Simulation summary

Crystal & Symmetry & Theory & Result & lab value \\
\hline
rutile MgF$_{2}$ & P4$_{2}$/mnm & PBEsol & shear modulus (Hill average) 50.60 GPa; Young's modulus (Hill average) 129.8 GPa; elastic constant C11 133.8 GPa; elastic constant C12 90.12 GPa; elastic constant C13 63.86 GPa & shear modulus 54.6 GPa (rutile, single crystal, 293 K, Hill average from single-crystal constants, ultrasonic pulse), Young's modulus 114.37 GPa (ceramic, Irtran 1, hot-pressed), C11 140 GPa (single crystal, at 273 or 293 K), C12 90.03 GPa (single crystal, 300 K), C13 62 GPa (single crystal) \\
ordered GaP$_{0.75}$Sb$_{0.25}$ & Amm2 & CHGNet 0.3.0+D3(BJ) (machine-learned potential) & volume 21.8 Å³ per atom & - \\